According to DFT-HSE06, Na2HgGeS4 (space group I-42m) has a calculated E_g of 2.28 eV.

According to DFT-PBEsol, Fe4Pt6CoNi (space group P4/mmm) (at 6 GPa) has a density of states N(E) averaged over approximately E_F ± 0.4 eV of 1.026 states/eV per atom, a spin polarisation near the Fermi level of -27.68 % and a max. atomic spin moment m_s of 2.844 Bohr magnetons.

At the DFT (LDA) level, RbCrTeO6 (space group P312) (at 10 GPa) shows a max. atomic spin moment m_s of 0.903 Bohr magnetons.

According to BEEF-vdW, InGa2Se4 (space group P-42m) has a calculated E_g of 0.00 eV.

At the SevenNet-l3i5 (machine-learned potential) level, Cr2Co3Ir3 (space group Fmmm) (+0.75% uniaxial strain along [100]) shows a strain energy per atom of 0.213 meV/atom and a σ (uniaxial, tension positive) of 0.753 GPa.

At the SOGGA level, Ta2MnOs (space group P4/mmm) shows a calculated E_g of 0.00 eV.

At the PET-OMat-S (machine-learned potential) level, ScAl3N4 (space group R3m) shows a compression modulus of 170 GPa.

According to DFT-PBEsol, Cu2HgO3 (space group C2/m) has a cell volume per atom of 11.6 A^3/atom.

According to DFT-HSE06, HgZn4S3Se2 (space group Imm2) (+1.2% isotropic strain within the (100) plane) has a largest Zn–ligand distance in the first coordination shell of 2.474 Å and an out-of-plane strain normal to (100) of -0.888 %.

According to rSCAN, Ca2AuO2Cl (space group R-3m) (+2% biaxial strain in the (0001) plane, other dimensions held) (remark: doubtful) has an orientationally averaged effective hole mass (harmonic average) of 7.362 mₑ.

According to DFT-HSE06, Ru3NiAl4 (space group Cmmm) (+1.6% [001] uniaxial strain) has a density of states N(E) averaged over approximately E_F ± 0.2 eV of 0.270 states/eV per atom.

At the DFT-HSE06 level, Ca2AsH (space group P4/nmm) shows a calculated min. direct gap of 2.228 eV, a Voigt–Reuss–Hill shear modulus of 37.54 GPa, a VRH-averaged elastic modulus E of 90.20 GPa, a stiffness matrix element C11 of 90.03 GPa, a stiffness matrix element C12 of 32.08 GPa and a stiffness matrix element C13 of 17.71 GPa.

At the DFT-PBEsol level, rosiaite (PbSb2O6) (-0.75% [1-100] uniaxial strain) shows an a-axis lattice constant of 5.309 Å, a c-axis lattice parameter of 5.379 Å, a ρ_calc of 6.878 g cm⁻³, an average nearest-neighbor distance of 2.067 Å, a min. Pb–1NN distance of 2.553 Å and a largest Pb–ligand distance in the first coordination shell of 2.555 Å. Experiment gives unstrained PbSb2O6 (PbSb2O6 type, P-31m) a = 5.3, c = 5.37 Å.

At the SevenNet-0 (machine-learned potential) level, Zr3NbSb2As2 (space group P-6m2) (remark: without LO-TO splitting) shows a highest optical phonon frequency at Γ of 216 1/cm.

At the Stillinger-Weber (force field) level, Zn4STe3 (space group R3m) shows a cell volume per atom of 26.1 A^3/atom.

At the HISS level, C4Cl3CoO4Pb (space group R3) (on the lattice of C4Cl3CoO4Ge) shows a calculated E_g of 4.03 eV.

According to DFT-r2SCAN, Pd8Mn (space group I4/mmm) (FM state) has a density of states N(E) averaged over approximately E_F ± 0.4 eV of 0.976 states/eV per atom, a spin polarisation near the Fermi level of -10.06 % and a max. atomic spin moment m_s of 4.115 Bohr magnetons.

At the DFT-HSE06 level, Sb (space group Im-3m) (P = 2 GPa) shows a cell volume per atom of 25.4 A^3/atom. Experimentally, Sb (R-3m) at ambient pressure has a volume of 29.99 Å³/atom (78 K, diffraction).

According to DFT-PBEsol, MnSe (space group P63/mmc) (remark: not the ground state) has a ρ_calc of 6.428 g cm⁻³, an average nearest-neighbor distance of 2.590 Å, an a-axis lattice constant of 3.758 Å, a c-axis lattice parameter of 5.657 Å and an average distance from the Se site to its 6 nearest neighbors of 2.590 Å. When MnSe (Fm-3m) is measured, the density is 5.59 g/cm³.

At the MACE-MPA-0 (machine-learned potential) level, Lu3O (space group R-3c) shows a compression modulus of 74 GPa.

According to DFT-HSE06, Rb4AgH5 (space group R-3m) has a calculated E_g of 2.16 eV.

According to PET-OMat-S (machine-learned potential), CoNiSn (space group F-43m) (remark: not the ground state) has a softest optical mode frequency at q = 0 (negative if unstable) of 154.7 1/cm.

At the DFT-PBEsol level, AgAlO2 (space group R3m) shows a R at 589 nm of 15.21 %, a refractive index at 589 nm of 2.061, an extinction coefficient κ (λ = 589 nm) of 0.595, a refractive index at 193 nm of 1.752 and an extinction coefficient κ (λ = 193 nm) of 0.956.

At the PET-OMat-S (machine-learned potential) level, LuCu3P2 (space group P-3m1) shows a cell volume per atom of 14.6 A^3/atom.

According to DFT-PBEsol, Pb2CdSnTe4 (space group Imma) (Imma order with 46% unlike pairs) has a calculated E_g of 0.00 eV.

According to r²SCAN+rVV10, Hf2VS2Se4 (space group P-3m1) (+0.8% [0001] uniaxial strain) has a net magnetic moment μ of 0.12 Bohr magnetons per atom.

According to DFT-HSE06, orthorhombic Cu2CdGeS4 (+1% isotropic strain within the (010) plane) has a calculated min. direct gap of 1.732 eV, a strain energy per atom of 1.294 meV/atom and an average of the two in-plane principal stresses (tension taken as positive) of 1.246 GPa. In the lab, unstrained Cu2CdGeS4 (orthorhombic, Pmn21) shows a band gap of 2.05 eV.

According to DFT-HSE06, alpha-MoO3 (+2.4% isotropic strain within the (010) plane) has a calculated E_g of 3.64 eV. In experiments on unstrained MoO3 (orthorhombic, Pnma), the band gap is 3.03 eV (powder, UV-vis diffuse reflectance).

According to r²SCAN+rVV10, ScSb3Se4Te2 (space group Cm) (-2% uniaxial strain along [010]) has an orientationally averaged effective hole mass (harmonic average) of 0.595 mₑ.

According to DFT-PBEsol, La2CoIr3B4C2 (space group P42/mcm) has a cell volume per atom of 12.5 A^3/atom.

At the DFT-PBEsol level, Zr3Pt4Sb4 (space group I-42m) shows a stiffness matrix element C13 of 97.14 GPa, a stiffness matrix element C33 of 180.5 GPa, a stiffness matrix element C44 of 56.79 GPa, a Hill-averaged Poisson ratio of 0.320, an isotropic aggregate V_P of 4.369 km/s and a v_t (polycrystal) of 2.250 km/s.

At the SevenNet-0 (machine-learned potential) level, IrAlF6 (space group R-3) shows a softest optical mode frequency at q = 0 (negative if unstable) of 136.6 1/cm.